DFT results

Calculations on PdNiGe2 (space group P21/m) with GGA-PBEsol yield a V/N of 14.5 Å³/atom.
Calculations on rhombohedral GeSnPCl (space group R3m) with GGA-PBEsol yield a crystallographic density D_x of 4.732 g/cm³, a ⟨d_NN⟩ of 2.729 Å, an a of 3.916 Å, a c of 20.43 Å and an average Ge-site bond length (6 nearest neighbors) of 2.799 Å.
With PBE+U, we obtain for cubic In6Mn2PtO8 (space group Fm-3m) a highest spin moment of any atom of 4.550 μB.
Calculations on cubic Zn2FeSi (space group Fm-3m) with GGA-PBE (remark: not the ground state) yield a V/N of 13.9 Å³/atom.
Calculations on rhombohedral CuBiPI (space group R3m) with GGA-PBEsol yield a V/N of 25.0 Å³/atom.
Calculations on hexagonal GaAs (space group P63/mmc) with GGA-PBE yield a V/N of 19.9 Å³/atom. In the lab, GaAs (F-43m) shows a volume of 22.59 Å³/atom (diffraction).
With PET-OMat-S (machine-learned potential), we obtain for hexagonal LaGa2 (space group P6/mmm) (+1.5% (0001) biaxial strain, out-of-plane dimension fixed) a strain energy E_s of 5.536 meV atom⁻¹ and a mean in-plane stress σ_∥ (positive = tensile) of 2.425 GPa.
With r²SCAN, we obtain for hexagonal PbMgSe2 (space group P-6m2) (remark: doubtful: it includes the strain energy of another functional's geometry) a ΔH_f of -0.80 eV per atom.